Compound; Symmetry; Case; Method; Remark; Calculated VBM–CBM gap [eV]; experiment
MgBeGe2P4; I-4, #82; -2% biaxial strain parallel to (110); SCAN0; -; 2.46; -
intermetallic CrGa; P2_13, #198; -; r2SCAN; "not the ground state; doubtful"; 0.00; -
barium copper oxide (BaCu3O4); Cmmm, #65; -; HSE06; doubtful; 2.60; -
barium yttrium sulfide (BaY2S3); P-3m1, #164; -; HSE06; -; 0.00; -
calcium gallium hydride (CaGaH5); F-43m, #216; -; MS2; -; 3.16; -
Rb5NaS2Te; P4/mmm, #123; -; PBEsol; -; 1.73; -
CsTlSnCl5Br; Imm2, #44; -; HSE06; -; 3.63; -
ordered Si0.5Ge0.3Sn0.2; R3m, #160; pressurized to 1 GPa; r2SCAN; -; 0.00; -
SrCaNCl; P-6m2, #187; -; HSE06; -; 3.34; -
tin silicide (Sn3Si11); R3m, #160; -; PBE0; -; 1.23; -
potassium tantalum bismuth oxide (K3Ta2BiO9); P-3m1, #164; -; HSE12; -; 3.57; -
ordered Rb0.5K0.5AuC2; I4/mmm, #139; -; HSE06; -; 2.84; -
titanium phosphide (TiP4); C2/m, #12; -; HSE06; -; 0.00; -
potassium copper sulfide (KCu4S3); P4/mmm, #123; -; HISS; -; 0.00; band gap = 0 eV (metallic, no gap)
strontium aluminum niobium oxide (Sr2AlNbO6); Fm-3m, #225; [110] axis strained uniaxially by +0.8%; HSE06; -; 4.48; -
AlPS4; I-4, #82; -; rev-vdW-DF2; -; 2.12; -
magnesium copper hafnium telluride (MgCu2HfTe4); I-42m, #121; ε_biax = -3% in the (001) plane, all other strains zero; LC-ωPBE; -; 6.19; -
15R-ZnS; -; -; EV93; -; 2.92; ZnS (sphalerite, F-43m): band gap = 3.54 eV (298 K)
lithium nickel oxide (LiNiO2); P2_1/c, #14; -; HSE06; -; 2.14; LiNiO2 (R-3m): band gap = 0.4 eV (powder)
hexagonal ZnSe; -; -; HISS; -; 2.90; band gap = 2.8 eV (wurtzite)
ordered Sc0.25In0.5Ga0.25N; C2/m, #12; +1.5% biaxial strain parallel to (010); DD-RSH-CAM; -; 1.76; -
Ti2ZnGe; I4/mmm; -; HSE06; -; 0.00; -
magnesium tin selenide (MgSnSe2); R-3m, #166; -; HSE06; -; 0.76; -
intermetallic Ti2CoAl3; R-3m, #166; pressurized to 8 GPa; HSE06; -; 0.00; -
Rb3MoO3F3; R3, #146; -; HSE06; -; 5.57; -
L10 AuCu; -; [110] axis strained by +2%, remaining dimensions unchanged; HSE06; -; 0.00; -
indium gallium aluminum antimonide (In3Ga2Al2Sb7); I-4m2, #119; -; HISS; -; 1.17; -
Ra2SeF2; I4/mmm, #139; -; PBEsol; -; 2.69; -
AlLa; Pm-3m; -; HSE06; -; 0.00; AlLa (Cmcm): band gap = 0 eV (a metal, no gap)
calcium titanium vanadium oxide (CaTiV2O8); I-4m2, #119; in the CaZrV2O8 lattice; PBEsol; -; 1.58; -
barium tin oxide (BaSnO3); Cmcm, #63; -; r2SCAN; -; 2.81; BaSnO3 (cubic perovskite, Pm-3m): band gap = 2.99 eV (single crystal, 297 K, indirect, optical transmission)
HfSn2S6; R-3; -; vdW-DF; -; 0.47; -